Computed values

GGA-PBEsol predicts that Zr2Ni2GaSb (space group I-42d, no. 122) has a cell volume per atom of 17.6 A^3/atom. PET-OMat-S (machine-learned potential) predicts that Sc2PtRh7In6 (space group Pm, no. 6) has a cell volume per atom of 17.0 A^3/atom. MACE-MPA-0 (machine-learned potential) gives rock-salt SrTe (space group Fm-3m) a cell volume per atom of 37.9 A^3/atom. SevenNet-0 (machine-learned potential) predicts that GaSb (gallium antimonide) (space group P42/mnm, no. 136) has a cell volume per atom of 31.7 A^3/atom. r2SCAN+D4 gives In2AlF6 (space group C2/m, no. 12) a cell volume per atom of 13.7 A^3/atom. PET-MAD-S 1.6 (machine-learned potential) gives Ba3Au4In2 (space group C2/m, no. 12) a cell volume per atom of 29.2 A^3/atom. MS-PBEl predicts that Na2PtO3 (space group C2/m, no. 12) has a cell volume per atom of 11.5 A^3/atom. In experiments on Na2PtO3 (C2/c), the volume is 11.23 Å³/atom (diffraction). r2SCAN+rVV10 gives KLaYMnO5 (space group Imm2, no. 44) a cell volume per atom of 14.3 A^3/atom. GGA-PBEsol gives Ti3AuAl2 (space group P4/mmm, no. 123) a cell volume per atom of 15.9 A^3/atom. r2SCAN meta-GGA gives ordered Y3GaSe0.5S5.5 (space group Cm, no. 8) a cell volume per atom of 23.2 A^3/atom. SevenNet-0 (machine-learned potential) predicts that BaMgGe (space group Cmcm, no. 63) has a cell volume per atom of 31.8 A^3/atom. When BaMgGe (P4/nmm) is measured, the volume is 28.42 Å³/atom (diffraction). MACE-MPA-0 (machine-learned potential) predicts that LiFeHf2O6 (space group R3, no. 146) has a cell volume per atom of 11.7 A^3/atom. r2SCAN meta-GGA gives β-strontium cyanamide a cell volume per atom of 17.2 A^3/atom. Measurements on SrCN2 (R-3m) find a volume of 17.12 Å³/atom (293 K, diffraction). r2SCAN+D3(BJ) predicts that BiSe2Cl4 (space group P-1, no. 2) has a cell volume per atom of 29.9 A^3/atom. GGA-PBEsol predicts that SiGe (space group P21) has a cell volume per atom of 19.0 A^3/atom. r2SCAN meta-GGA gives Pd5Cu4 (space group I4/mmm, no. 139) a cell volume per atom of 13.5 A^3/atom.